ZnMg₄S₅ in I4/m was studied in DFT (PBE), where its calculated smallest direct gap equals 2.133 eV.
Within PBE+D3, orthorhombic MgSiN₂ (+1.6% isotropic strain within the (001) plane) is found to have a calculated smallest direct gap of 4.192 eV. Experimentally, MgSiN2 (Pna21) has a smallest direct gap of 6.35 eV (film, optical transmittance).
Within HSE06@PBE, Al₃GaIn₂N₆ in P3m1 is found to have a calculated smallest direct gap of 2.092 eV.
Within DFT-LDA, Zn₄MgS₄Se in R3m (+1.5% [11̄00] uniaxial strain) is found to have a calculated smallest direct gap of 1.560 eV.
AlGaN₂ in P3m1 (-1% isotropic strain within the (0001) plane) was studied in DFT (PBEsol), where its calculated smallest direct gap equals 2.640 eV.
Within GW (G₀W₀@PBE), wurtzite GaAs in P63mc is found to have a calculated smallest direct gap of 0.976 eV. In the lab, GaAs (F-43m) shows a band gap of 1.42 eV (300 K, bulk).
GaAlAsP in Pmm2 (+2.4% isotropic strain within the (010) plane) was studied in DFT (r2SCAN), where its calculated smallest direct gap equals 1.581 eV.
GaAl2As3 in P3m1 was studied in HSE06@PBE, where its calculated smallest direct gap equals 1.895 eV.
Within PBE+D4, Cu₂BaPBr in I4mm (+3% isotropic strain within the (001) plane) is found to have a calculated smallest direct gap of 1.032 eV.
Within GW (G₀W₀@PBE), LuTaN2F2 in P-4m2 (remark: doubtful) is found to have a calculated smallest direct gap of 3.736 eV.
Within TASK, CdY₂Se₄ in Fd3̄m is found to have a calculated smallest direct gap of 1.672 eV.
Within HSE06@PBE, SrI₂ in Fm3̄m is found to have a calculated smallest direct gap of 4.056 eV.
ScBN₂ in P3m1 was studied in hybrid DFT (HSE06), where its calculated smallest direct gap equals 3.184 eV.
Within HSE06@PBE, Ge₂SiN₄ in Pm is found to have a calculated smallest direct gap of 4.394 eV.
Within HSEsol, a sheet of In2Sb4Te9 is found to have a calculated smallest direct gap of 0.399 eV.
Ga₄Zn₃Mg₃N₈ in C2 was studied in DFT (PBEsol), where its calculated smallest direct gap equals 1.064 eV.
A two-dimensional (2D) nanosheet of As₂Se₃ was studied in HSE06@PBE, where its calculated smallest direct gap equals 2.385 eV.
Within GW (G₀W₀@PBE), HfSiO₄ in F4̄3m (under uniaxial strain of -3.6% in the [111] direction, other dimensions fixed) is found to have a calculated smallest direct gap of 7.130 eV.
Al₂GaYN₄ in Cm (lattice fixed to that of InGaAl₂N₄) was studied in hybrid DFT (HSE06), where its calculated smallest direct gap equals 4.282 eV.
Within DFT (PBEsol), CdTeO₄ in F4̄3m (at p = 1.5 GPa) is found to have a calculated smallest direct gap of 2.013 eV.
Within HSE06@PBE, AlBaAsO₃F₂ in P6̄2c is found to have a calculated smallest direct gap of 3.725 eV.
Within rev-vdW-DF2, Al₂GaScN₄ in Pm is found to have a calculated smallest direct gap of 2.926 eV.
Within WC, ScNiAs in F-43m is found to have a calculated smallest direct gap of 1.232 eV.
GeZrO₄ in P4̄m2 was studied in DFT-LDA, where its calculated smallest direct gap equals 0.870 eV.